First-principles data

formula; symmetry; case; theory; remark; result; lab value
Se8 Ta1 V3; P-6m2; -; r²SCAN+rVV10; -; calculated band gap 0.0 eV; -
Cu1 In1 O8 W2; C2/c; -; r2SCAN meta-GGA; -; "theoretical density 8.06 g/cc; energy relative to the most stable decomposition products -8 meV per atom; E_coh per atom 5.75 eV atom⁻¹"; -
Fe2 Ge3 O8; C2/m; -; r²SCAN+U; -; "shear modulus G 63 GPa; Young's modulus 168 GPa"; -
zinc-blende InP; F-43m; S on P's site; a hydrogen-like model (on r²SCAN+rVV10's band mass); a hydrogen-like estimate; "HSE06 donor ionization energy 0.01 eV; HSE06 ionization energy of the deepest defect level, measured from the nearer band edge 0.01 eV"; -
B2 Fe1 In1 O6; R-3; gap: HSE06, wavelength: 589, thickness: 500; r²SCAN+U with independent particles and HSE06's gap, at 589 nm; -; "refractive index at 589 nm (for photon energies below the direct gap) 1.95; birefringence at 589 nm (if below the direct band gap) 0.096"; -
Ca1 F5 Sb1; Cmcm; -; r²SCAN+rVV10; -; calculated band gap 5.4 eV; -
ScRhO3; P21/c; -; r2SCAN meta-GGA; -; cell volume per atom 10 Å³ per atom; -
tetragonal Ruddlesden–Popper La4310; -; -; r2SCAN meta-GGA; the magnetic order is undecided; magnetic moment 0.1 μ_B/atom; -
Ni5 Si2; Cccm; Cl_{i}; r2SCAN meta-GGA; with the framework broken; Cl–host binding energy for a single guest atom -2.97 eV; -
HoGa2 (holmium digallide); P6/mmm; -; r2SCAN meta-GGA; -; compression modulus 85 GPa; -
Pt2 S3 Tl1; P-3m1; -; HSE06 hybrid DFT; -; "calculated Eg (direct) 1.35 eV; calculated fundamental gap including spin–orbit effects 1.14 eV"; -
In5 Sb3 Sn1 Te1; P1; -; r²SCAN+rVV10; -; "theoretical density 5.59 g/cc; energy relative to the most stable decomposition products 11 meV per atom; E_coh per atom 2.94 eV atom⁻¹"; -
As1 Nb3(110); Pm-3n; -; r2SCAN meta-GGA; -; E_surf 1.9 J/m²; -
As3 C1 V5; P6_3/mcm; -; GGA-PBEsol; -; cell volume per atom 12 Å³ per atom; -
Lu2CSe; R-3m; -; HSE06 hybrid DFT; -; calculated band gap 0.2 eV; -
1T-palladium ditelluride(0001); -; -; r2SCAN meta-GGA; -; non-dissociative H2S adsorption energy with the r2SCAN functional -0.08 eV; -
ZrGa3; Pm-3m; -; r2SCAN meta-GGA; -; cell volume per atom 17 Å³ per atom; ZrGa3 (I4/mmm): volume = 17.21 Å³/atom (diffraction)
wurtz-stannite Cu2CdSiS4; -; F_{i}; r²SCAN, against HSE06's band edges; -; "donor energy level below the bottom of the conduction band 2.06 eV; acceptor ionization energy 0.28 eV; depth ΔE of the deepest defect level from the closer of Ec and Ev 0.28 eV"; -
Br1 O1 Tb1; P4/nmm; -; r2SCAN meta-GGA; -; "theoretical density 6.67 g/cc; energy relative to the most stable decomposition products -108 meV per atom"; -
PtIn17Se27; R3; -; r²SCAN+rVV10; -; heat of formation -0.6 eV atom⁻¹; -
In4SnSe4; Pa-3; -; HSE06+D3; -; calculated band gap 1.9 eV; band gap = 1.6 eV (powder, diffuse reflectance UV-visible spectroscopy)
Li4FeNbW2O12; P1; (110) surface; r²SCAN+U; -; "adsorption energy for H2O bound to a cationic metal or metalloid centre -1.37 eV; adsorption energy for CO bound to a cationic metal or metalloid centre -0.50 eV; cation-site adsorption energy of CO relative to that of H2O 0.88 eV"; -
Cd1 Li2 Si1 Te4; I-42m; -; HSE06+D3; -; "calculated Eg (direct) 2.26 eV; calculated fundamental gap including spin–orbit effects 1.90 eV; theoretical density 4.89 g/cc; energy relative to the most stable decomposition products 20 meV per atom"; -
Zr10Al3Sb3; P-62m; -; r2SCAN meta-GGA; -; magnetic moment 0.0 μ_B/atom; -
Mg5O4(OH)2; R-3m; -; r²SCAN+rVV10; -; magnetic moment 0.0 μ_B/atom; -
O7 Ti6; P-1; -; r2SCAN meta-GGA; -; cell volume per atom 10 Å³ per atom; -
Ca3 Cd8 Pt4; Fm-3m; -; r2SCAN meta-GGA; -; magnetic moment 0.0 μ_B/atom; -
S2 Sb1; C2/m; -; HSE06 hybrid DFT; -; "calculated Eg (direct) 1.84 eV; calculated fundamental gap including spin–orbit effects 1.60 eV"; -
C3 Ca2 Na2 O9; Amm2; -; r2SCAN meta-GGA; -; "theoretical density 2.64 g/cc; energy relative to the most stable decomposition products -12 meV per atom; E_coh per atom 5.66 eV atom⁻¹"; density = 2.6 g/cm³ (shortite, printed as specific gravity)
As1 Mo1 O6 Rb1(011); Fddd; -; r2SCAN meta-GGA; perhaps lowered by a distortion; E_surf 0.3 J/m²; -
O6 Ru1 Sr4; R-3c; -; r2SCAN meta-GGA; -; "theoretical density 5.59 g/cc; energy relative to the most stable decomposition products -2 meV per atom; E_coh per atom 5.36 eV atom⁻¹"; -
Bi16Mg7ScO48; Fmmm; (011) surface; r2SCAN meta-GGA; -; E_surf 1.2 J/m²; -